[DFT (PBE)] rutile CrO2 [P4_2/mnm]: magnetic moment = 0.67 Bohr magnetons per atom [observed: saturation moment per atom = 0.677 μB (extrapolated to 0 K)]
[DFT-LDA] CrTiCN [Cm], +1.5% biaxial strain in the (001) plane, other dimensions held: magnetic moment = 0.00 Bohr magnetons per atom
[DFT-LDA] FeCoNi [P3m1], (0001) in-plane biaxial strain of +0.5%: magnetic moment = 1.57 Bohr magnetons per atom [observed: unstrained Fe0.3333Co0.3333Ni0.3333 (alloy, Fm-3m): saturation moment per atom = 1.7 μB (5 K, SQUID magnetometry)]
[DFT (PBE)] TiBiSc2O6 [R32], at the lattice parameters of TiYSc2O6: magnetic moment = 0.08 Bohr magnetons per atom
[PBE+U] MnNi3Ge2O8 [Pmc2_1]: magnetic moment = 0.00 Bohr magnetons per atom
[DFT (PBE)] LaCo2B [P6_222]: magnetic moment = 0.00 Bohr magnetons per atom
[r2SCAN meta-GGA] CuCoF3 [R-3c]: magnetic moment = 0.60 Bohr magnetons per atom
[DFT (PBE)] KYCu2O4 [Amm2] (remark: doubtful): magnetic moment = 0.04 Bohr magnetons per atom
[r2SCAN meta-GGA] V4S7Se [R3m]: magnetic moment = 0.34 Bohr magnetons per atom
[DFT (PBE)] VMn3O8 [Pmmm], under biaxial strain of +1.5% in the (010) plane, other dimensions fixed (remark: doubtful): magnetic moment = 0.32 Bohr magnetons per atom
[PBE+U] EuAgSi2 [I41/amd]: magnetic moment = 0.00 Bohr magnetons per atom
[DFT (PBE)] Y3Ni4Ge6 [P2_1/m]: magnetic moment = 0.00 Bohr magnetons per atom
[DFT (PBEsol)] Li4TaCo3O8 [R-3m], uniaxially strained by -4.5% along [0001] (remark: doubtful): magnetic moment = 0.62 Bohr magnetons per atom
[MS2] MnFe [Pm-3m]: magnetic moment = 1.55 Bohr magnetons per atom
[DFT (PBEsol)] Mo3Fe3Al2 [R-3m], on the lattice of Mo3Fe3Ga2: magnetic moment = 0.22 Bohr magnetons per atom
[HSE06 hybrid DFT] CuFeZr2O6 [R3]: magnetic moment = 0.50 Bohr magnetons per atom
[r2SCAN meta-GGA] ZrVS4 [P-6m2] (remark: doubtful): magnetic moment = 0.17 Bohr magnetons per atom
[DFT (PBE)] K4CrPtF12 [R-3m], +1.5% biaxial strain in the (0001) plane: magnetic moment = 0.11 Bohr magnetons per atom
[WC] VSnSe4, nanosheet: magnetic moment = 0.14 Bohr magnetons per atom
[vdW-DF-C09] CuCo7 [P4/mmm]: magnetic moment = 1.42 Bohr magnetons per atom
[DFT-LDA] Heusler MnFe2Al, uniaxially strained by +2.4% along [110] (remark: not the ground state): magnetic moment = 0.51 Bohr magnetons per atom [observed: unstrained MnFe2Al (Fm-3m): saturation moment per atom = 0.3425 μB (2 K, spontaneous magnetization)]
[DFT (PBE)] goethite (HFeO2), (001) in-plane biaxial strain of +0.75% (remark: not the ground state; doubtful): magnetic moment = 1.06 Bohr magnetons per atom
[DFT (PBE)] CrOBr, nanosheet: magnetic moment = 1.00 Bohr magnetons per atom
[AM05] Fe2Ge [P63/mmc]: magnetic moment = 1.15 Bohr magnetons per atom